When LaYTi2O6 (space group #123) (at 9 GPa) is calculated with r²SCAN+rVV10, the computed band gap is 0.00 eV.
When an atomically thin sheet of SnPtS2Se2 (uniaxial strain ε_yy = +0.5%, y in-plane and ⊥ shortest lattice vector) is calculated with PBE0@PBE, the computed band gap is 2.30 eV.
We ran PW91 on silicon(IV) oxide (space group #180) ([0001]–[11-20] shear strain: +3.6%) and found that its computed band gap is 5.65 eV. Measurements on unstrained SiO2 (P3221) find an optical gap of 9.65 eV (low-loss EELS onset).
We ran DFT (LDA) on B20 MnSi (space group P213) (-1% biaxial strain in the (001) plane) and found that its computed band gap is 0.00 eV. Measurements on unstrained MnSi (P213) find a band gap of 0 eV (a metal, no gap).
When CaTiO2S (space group #156) is calculated with DFT-PBE, the computed band gap is 1.35 eV.
When V2S3Te (space group #44) (keeping the Mo2S3Te lattice) is calculated with DFT (LDA), the computed band gap is 0.00 eV.
We ran HSE06@PBE on SnGeS2 (space group #31) and found that its computed band gap is 1.25 eV.
When dicesium sodium yttrium hexachloride (space group #123) (P4/mmm-ordered, unlike-pair fraction 33%) is calculated with HSEsol, the computed band gap is 3.79 eV.
We ran DFT-HSE06 on CdSiN2 (space group #160) (keeping the ZnSiN2 lattice) and found that its computed band gap is 1.27 eV.
When Sr2BiTaO6 (space group #25) (at 8 GPa) is calculated with DFT-r2SCAN, the computed band gap is 1.71 eV.
We ran DFT-PBE on YSc2InN4 (space group R3m) (+1.5% biaxial strain in the (0001) plane) and found that its computed band gap is 0.80 eV.
When zinc-blende gallium mononitride (space group #216) is calculated with GW (G₀W₀@LDA), the computed band gap is 3.05 eV. In experiments on GaN (F-43m), the band gap is 3.3 eV (zincblende, 0 K, direct).
When WZ indium monophosphide (uniaxial [0001] strain of +2%, laterally clamped) is calculated with HSE06@PBE, the computed band gap is 1.10 eV. When InP (P63mc) is measured, the band gap is 1.42 eV (nanostructure, 300 K, photoluminescence).
We ran DFT-PBEsol on scandium orthoniobate (space group #65) (keeping the GaNbO4 lattice) and found that its computed band gap is 2.18 eV. In the lab, unstrained ScNbO4 (monoclinic wolframite-type, P2/c) shows a band gap of 4.8 eV (powder, UV-vis diffuse reflectance).
When WMoO4 (space group #187) is calculated with r²SCAN+rVV10, the computed band gap is 0.56 eV.
When rock-salt caesium chloride (space group #225) (uniaxial [110] strain of +2%, laterally clamped) is calculated with GW (G₀W₀@PBE), the computed band gap is 7.51 eV. Measurements on unstrained CsCl (Pm-3m) find a band gap of 8.3 eV.
When Ba2SrTi3O9 (space group #123) (uniaxial [001] strain of +1%, laterally clamped) is calculated with DFT-PBE, the computed band gap is 1.75 eV.
When Li2Be2CS (space group #99) is calculated with r²SCAN+D4, the computed band gap is 1.93 eV.
When LaCrGe3 (space group P63/mmc) (+3% uniaxial strain along [11-20]) is calculated with DFT-PBE, the computed band gap is 0.00 eV. Measurements on unstrained LaCrGe3 (hexagonal, P63/mmc) find a band gap of 0 eV (metallic, no gap).
When TaMoS4 (space group #187) (biaxial ε_∥ = +2%, (0001) plane) is calculated with PW91, the computed band gap is 0.00 eV.
When SiGe (space group #186) (under biaxial strain of -4.5% in the (0001) plane, other dimensions fixed) is calculated with DFT (LDA) (remark: doubtful: so small a gap may close between the k-points), the computed band gap is 0.02 eV. As measured, Si0.5Ge0.5 (alloy, amorphous) has an optical gap of 1.43 eV (film, hydrogenated a-Si,Ge:H, about 50 at.% Ge, magnetron sputtered, Tauc plot).
We ran GW (G₀W₀@PBE) on Ga3AlSb4 (space group #8) and found that its computed band gap is 0.88 eV.
We ran GW (G₀W₀@PBEsol) on α-germanium(II) selenide (space group #62) and found that its computed band gap is 0.86 eV. Experiment gives it a band gap of 1.0 eV (single crystal, optical absorption).
When MgSb2TiS6 (space group R3) is calculated with DFT-HSE06, the computed band gap is 1.35 eV.
When MgGa2GeN4 (space group #82) (biaxial ε_∥ = +1.5%, (110) plane) is calculated with PBE0@PBE, the computed band gap is 3.61 eV.
When Pb4As2O (space group #139) is calculated with DFT-PBEsol, the computed band gap is 0.00 eV.
When ZnCdSSe (space group #6) ([010] axis strained uniaxially by -2%) is calculated with HSE06@PBE, the computed band gap is 1.76 eV. As measured, Cd0.5Zn0.5S0.5Se0.5 (wurtzite, P63mc) has a band gap of 2.45 eV (film, 300 K, optical transmission).
When Li (space group Fm-3m) (+1% biaxial strain in the (111) plane) is calculated with PW91, the computed band gap is 0.00 eV. In the lab, unstrained Li (bcc, Im-3m) shows a band gap of 0 eV (a metal, no gap).
When NaNbN2 (space group R-3m) (+3% biaxial strain in the (0001) plane) is calculated with HSE06@PBE, the computed band gap is 2.25 eV.
When HfZrMo2N4 (space group Pmm2) (Pmm2 order with 62% unlike pairs) is calculated with DFT-PBE, the computed band gap is 0.00 eV.
We ran DFT-PBEsol on RuAl2 (space group #139) (at 10 GPa) and found that its computed band gap is 0.00 eV. Experimentally, RuAl2 (Fddd) at ambient pressure has a band gap of 0.3 eV (polycrystal, 95% dense, Arrhenius fit of resistivity above 500 K).
When InGaAlP3 (space group #156) is calculated with GW (G₀W₀@PBE), the computed band gap is 1.89 eV.